- AlB2-type hafnium diboride: PBEsol volume 9.7 Å^3/atom [lab value: volume = 9.90 Å³/atom (diffraction)]
- hexagonal gallium(III) nitride: HSE06+D3(BJ) computed bandgap energy 3.24 eV [lab value: band gap = 3.39 eV (300 K)]
- C15 Mo<sub>2</sub>Zr, +2.4% biaxial strain in the (001) plane, other dimensions held: PBEsol basal-plane ρ<sub>e</sub>-ph at room temperature 14.66 μΩ·cm, 300 K lattice-scattering resistivity along c 15.02 μΩ·cm, electron-phonon mass enhancement parameter λ 0.301, electronic MFP λ<sub>e</sub> (T = 300 K) 8.786 nm
- AuZnAs (space group F-43m): r2SCAN D<sub>calc</sub> 9.627 g/cc, mean NN distance 2.663 Å, cell parameter a 6.151 Å, mean Au-site bond distance (CN = 4) 2.663 Å
- CrB-type calcium monosilicide, at 6 GPa: PET-MAD-S 1.6 (machine-learned potential) volume 21.6 Å^3/atom [lab value: CaSi (Cmcm) at ambient pressure: volume = 24.22 Å³/atom (diffraction)]
- tetragonal C<sub>2</sub>SiTi (space group P-4m2), on the lattice of GeSiC2: PBEsol softest optical mode frequency at q = 0 (negative if unstable) 255.5 cm-1
- trigonal HfSiW (space group P3m1): PBEsol (remark: without LO-TO splitting) maximum zone-center phonon frequency (no LO-TO splitting) 429 cm-1
- rock-salt NaBr (space group Fm-3m), -1.5% biaxial strain in the (110) plane: SCAN computed min. direct gap 4.997 eV [lab value: unstrained NaBr (Fm-3m): band gap = 7.1 eV]
- tetragonal KMgP (space group P4/nmm): LDA (VWN) average electron effective mass 0.19 mₑ
- wurtzite ZnO (space group P63mc): CHGNet 0.3.0 (machine-learned potential) volume 12.4 Å^3/atom [lab value: volume = 11.90 Å³/atom (293 K, diffraction)]
- L21 AlPd<sub>2</sub>Ti: LDA computed bandgap energy 0.00 eV
- LaZn (space group Pm-3m): PBEsol (remark: without LO-TO splitting) maximum zone-center phonon frequency (no LO-TO splitting) 123 cm-1
- Ag (space group Fm-3m), -3% biaxial strain in the (001) plane: EAM (force field) E<sub>strained</sub> − E<sub>unstrained</sub> 11.02 meV/atom, average in-plane stress (tensile positive) -3.770 GPa
- wurtzite cuprous iodide (space group P6<sub>3</sub>mc): PET-OMAD-S (machine-learned potential) incompressibility 48 GPa [lab value: CuI (F-43m): bulk modulus = 36.6 GPa (powder, high-pressure neutron diffraction)]
- tetragonal AlGaP<sub>2</sub> (space group P-4m2), +1.2% biaxial strain in the (110) plane: optB88-vdW volume 21.6 Å^3/atom
- β-tin silicon: r2SCAN ρ(300 K) 7.7 μΩ·cm
- delta-titanium dihydride (space group Fm-3m): rSCAN computed bandgap energy 0.00 eV [lab value: band gap = 0 eV (metallic, no gap)]
- cubic Ni<sub>3</sub>PdSb<sub>4</sub>Sc<sub>4</sub> (space group P-43m): PET-OMAD-S (machine-learned potential) transverse sound velocity v<sub>t</sub> of the polycrystalline aggregate 2.869 km/s, Debye temperature from elastic constants 356.4 K
- B2 AgMg (space group Pm-3m), +3% biaxial strain in the (001) plane: PBE+D3(BJ) electronic density of states near the Fermi level (within about 0.2 eV) 0.281 states/eV per atom, average electron speed at the Fermi level 12.65 10⁵ m/s, direction-averaged Drude plasma frequency 8.517 eV, Drude ħω_p (ab-plane component) 8.536 eV, Drude ħω_p (c-axis component) 8.479 eV, ρ<sub>0λ</sub> averaged over transport directions 9.067 10⁻¹⁶ Ω m²
- γ-MoC (space group P-6m2): PBEsol volume 10.2 Å^3/atom
- trigonal lanthanum yttrium oxide (LaYO<sub>3</sub>) (space group P3m1), at 6 GPa: WC computed bandgap energy 4.04 eV
- tetragonal niobium arsenide (NbAs) (space group I4<sub>1</sub>md): PBEsol (remark: without LO-TO splitting) maximum zone-center phonon frequency (no LO-TO splitting) 272 cm-1 [lab value: highest zone-centre phonon = 268 cm⁻¹ (at room temperature, by Raman spectroscopy, on a single crystal)]
- rhombohedral AlInN<sub>2</sub> (space group R3m), -1% biaxial strain in the (0001) plane: PBEsol transverse sound velocity v<sub>t</sub> of the polycrystalline aggregate 3.670 km/s, Debye temperature from elastic constants 524.2 K
- cubic GeHfNi (space group F-43m): PBEsol0 computed bandgap energy 1.41 eV